formula, space group, case, method, remark, result, observed
Mg3NH3, Pm-3m, -, HSE06, -, theoretical band gap 4.4 eV, -
rutile ZnF2, -, -, PBE, -, D_calc 4.673 g cm⁻³; ⟨dNN⟩ 2.067 angstrom; unit-cell parameter a 4.803 angstrom; cell parameter along the c axis 3.184 angstrom; mean bond length between the Zn site and its 6 nearest neighbours 2.072 angstrom, "density 4.84 g/cm³ (tetragonal), a = 4.72, c = 3.14 Å (rutile)"
CSi9, Cm, -1.2% uniaxial strain along [001], GFN1-xTB (tight binding), -, volume per atom 19 Å3/atom, -
Ti3C2, R3m, -, WC, -, theoretical band gap 0.0 eV, -
Zr5SiN8, F-43m, -, SCAN, -, harmonic average of the effective mass of holes over crystal directions 0.741 m₀, -
PtIrSi2, Pmn21, -, LDA (VWN), -, DOS near EF (about ±0.2 eV) 0.132 states/eV per atom, -
S, P3221, -, PBEsol+D3, -, harmonic average of the effective mass of holes over crystal directions 1.378 m₀, -
B3PSb2, P3m1, -, PBEsol+D3(BJ), doubtful: it includes the strain energy of another functional's geometry, formation enthalpy 0.2 eV/atom, -
CuPt-ordered InGaSb2, R3m, -, RPBE, -, relative energy E_rel (reference: P3m1 structure) -11.86 meV atom⁻¹, -
WMoSe4, -, free-standing 2D crystal, r2SCAN, -, ionisation energy 5.4 eV, -
γ-Ni2SiO4, -, biaxially strained by +2.4% in the (111) plane, PBEsol, -, volume per atom 9 Å3/atom, "unstrained Ni2SiO4 (Fd-3m): volume 9.30 Å³/atom (293 K, diffraction)"
Mn2VNbO6, R3, -, PBE, not the ground state, DOS near EF (about ±0.2 eV) 0.453 states/eV per atom; spin polarization P close to the Fermi level 99.18 %; maximum atom-resolved spin moment 4.727 μ_B, -
InTeI, -, "sheet, +1.5% uniaxial strain along a shortest lattice vector", PBE, -, unit-cell parameter a 7.964 angstrom; lattice constant b 8.521 angstrom; ⟨dNN⟩ 2.786 angstrom; vertical distance between the top and bottom atoms 5.029 angstrom; min. Te–1NN distance 2.849 angstrom; distance from Te to its farthest first-shell neighbor 2.894 angstrom, -
corundum-type In2O3, R-3c, biaxially strained by +1% in the (0001) plane, PBE0@PBE, -, theoretical minimum vertical band gap 3.045 eV, "unstrained In2O3 (cubic, Ia-3): band gap 2.8 eV"
TiNbO4, R-3m, -, MACE-MPA-0 (machine-learned potential), without LO-TO splitting, highest phonon wavenumber at q = 0 (without LO–TO splitting) 489 cm^-1, -
Si3P4, P63/m, 2 GPa, PBE+D3(BJ), -, volume per atom 21 Å3/atom, -